DFT results

- BLiO2 (No. 14): MS2 V/N 9.2 Å^3/atom [observed: volume 9.26 Å³/atom (diffraction)]
- spinel Cr2HgSe4: B3LYP V/N 23.8 Å^3/atom
- dhcp La (P63/mmc): RPBE V/N 39.1 Å^3/atom [observed: volume 37.42 Å³/atom (diffraction)]
- hexagonal InSc3 (No. 194): vdW-DF-cx V/N 22.4 Å^3/atom [observed: volume 23.13 Å³/atom (diffraction)]
- B2 IrY: PET-OMat (a learned potential that was trained on PBE), at its own relaxed structure and not DFT's V/N 20.2 Å^3/atom [observed: volume 19.65 Å³/atom (diffraction)]
- B20 ReSi: MS2 V/N 13.4 Å^3/atom [observed: volume 13.61 Å³/atom (diffraction)]
- sillenite-type Bi12GeO20: DFT (PBE) V/N 16.7 Å^3/atom [observed: volume 15.82 Å³/atom (diffraction)]
- gamma-Ge3N4 (No. 227): revPBE V/N 10.4 Å^3/atom
- CsHoTe3Zn (No. 63): rev-vdW-DF2 V/N 35.2 Å^3/atom [observed: volume 35.31 Å³/atom (153 K, diffraction)]
- B4Mn3 (No. 71): AM05 V/N 7.7 Å^3/atom [observed: volume 8.24 Å³/atom (diffraction)]
- Heusler AlCo2Ti (No. 225): PBE0 V/N 12.7 Å^3/atom
- beta-Ga2O3 (No. 12): r²SCAN+D3 V/N 10.4 Å^3/atom [observed: volume 10.44 Å³/atom (273 K, diffraction)]
- GdIr2 (No. 227): PET-OMATPES (a learned potential that was trained on r²SCAN), at its own relaxed structure and not DFT's V/N 18.1 Å^3/atom [observed: volume 17.93 Å³/atom (diffraction)]
- zinc blende SZn: r2SCAN meta-GGA V/N 19.6 Å^3/atom [observed: volume 19.78 Å³/atom (diffraction)]
- In6S7 (P21/m): revPBE+D3 V/N 22.4 Å^3/atom [observed: volume 22.86 Å³/atom (diffraction)]
- Ga2GeNa2S6 (No. 43): DFT (PBEsol) V/N 23.4 Å^3/atom [observed: volume 23.31 Å³/atom (293 K, diffraction)]